Simulation summary

ReCaF6 (No. 148), -2% biaxial strain in the (11-20) plane / PBEsol / maximum local spin moment: 1.701 μ_B / energy difference ΔE with respect to the unstrained lattice: 1.363 meV atom⁻¹ / average in-plane stress (σxx + σyy)/2 (tensile > 0): -0.603 GPa
FeLa2MgO6 (No. 148) / HSE06 / maximum local spin moment: 1.868 μ_B
CoSnF6 (R-3) / r²SCAN+SOC / maximum local spin moment: 2.778 μ_B / maximum magnitude of the site-projected orbital moment: 0.090 μ_B
FeCu2SiSe4 (No. 42) / PBEsol / maximum local spin moment: 3.027 μ_B
EuNaS2 (No. 166) / HSE06 / maximum local spin moment: 6.127 μ_B
Ni2SiO4 spinel / HSE06 / maximum local spin moment: 1.742 μ_B; vs expt.: Ni2SiO4 (Pnma): ordered moment 2.08 μB (for Ni, 2 K, neutron powder diffraction)
MnRb2Cl4Br2 (No. 139), on the lattice of K2MnCl4Br2 / PBEsol / maximum local spin moment: 2.812 μ_B
FeScO3 (No. 38), on the lattice of TiFeO3 / HSE06 / maximum local spin moment: 4.001 μ_B; vs expt.: unstrained FeScO3 (R3c): ordered moment 3.71 μB (for Fe, roughly, at 5 K)